compound & space group & case & theory & remark & result & measured \\
\hline
Si$_{2}$C$_{3}$ & Imma, No. 74 & - & DFT-PBEsol & - & longest C–neighbour distance in the first coordination sphere 1.734 Å & - \\
MnB2 & P6/mmm & at 5 GPa & DFT-PBEsol & - & cell volume per atom 7.3 Å^3/atom & MnB2 (P6/mmm) at ambient pressure: volume 7.93 Å³/atom (diffraction) \\
Mo2S3Se & P-3m1 & +1.5% shear strain between [1-100] and [11-20] & PBE+D3(BJ) & - & computed minimum direct band gap 1.563 eV & - \\
Pt$_{2}$PdNiSi$_{4}$ & Pm, No. 6 & -1.5% biaxial strain in the (010) plane & DFT (LDA) & - & lattice parameter a 5.337 Å; cell length b 3.560 Å; cell length c 5.765 Å; density ρ 10.12 g/cc; average nearest-neighbor distance 2.349 Å; shortest bond length from Pt to its first coordination sphere 2.328 Å & - \\
Co$_{3}$Ni$_{3}$Cd$_{2}$N$_{2}$ & P4mm, No. 99 & - & DFT-HSE06 & - & total magnetic moment per atom 0.47 μB per atom & - \\
Ba$_{2}$Sb & I4/mmm, No. 139 & - & DFT-PBEsol & - & cell volume per atom 40.9 Å^3/atom & - \\
CdMg3O4 & P3m1 & +1.8% shear strain between [0001] and [11-20] & DFT-PBE & - & average nearest-neighbor distance 2.011 Å; shortest bond length from Mg to its first coordination sphere 1.983 Å; longest Mg–neighbour distance in the first coordination sphere 2.028 Å & - \\
SrSnO$_{3}$ (strontium stannate) & R$\bar{3}$, No. 148 & -3% uniaxial strain along [0001] & LAK & - & cell volume per atom 14.7 Å^3/atom & unstrained SrSnO3 (Pnma): volume 13.07 Å³/atom (diffraction) \\
CsCuO2 & Cmcm & - & DFT-PBEsol & - & cell volume per atom 21.5 Å^3/atom & volume 21.59 Å³/atom (diffraction) \\
AlBNAs & R3m, No. 160 & - & DFT-r2SCAN & - & DOS near E$_{F}$ (about ±0.2 eV) 0.140 states/eV per atom & - \\
NbO2 & I4/mmm & - & DFT-PBEsol & - & formation energy -2.59 eV atom⁻¹ & NbO2 (I41/a): formation enthalpy -796.2 kJ/mol, or -2.751 eV/atom (298 K) \\
In$_{2}$AlP$_{3}$ & I$\bar{4}$m2, No. 119 & on the lattice of In2AlAs3 & PBE0@PBE & - & computed VBM–CBM gap 1.75 eV & - \\
FeCo$_{2}$NiB$_{4}$ & Pm, No. 6 & - & DFT (LDA) & - & total magnetic moment per atom 0.00 μB per atom & - \\
CuZnO$_{2}$ & P$\bar{4}$m2, No. 115 & - & DFT-PBEsol & - & longitudinal wave velocity of the polycrystalline aggregate 5.612 km s⁻¹; transverse sound velocity v$_{t}$ of the polycrystalline aggregate 2.222 km s⁻¹; Debye temperature derived from elastic moduli 332.5 K & - \\
YAl$_{3}$O$_{6}$ & R3, No. 146 & -3.6% uniaxial strain along [0001] & DFT (LDA) & without LO-TO splitting & maximum zone-center phonon frequency (no LO-TO splitting) 782 1/cm & - \\
Sn$_{3}$N$_{4}$ (tin nitride) & P31c, No. 159 & - & DFT-PBEsol & doubtful & formation energy 0.23 eV atom⁻¹ & - \\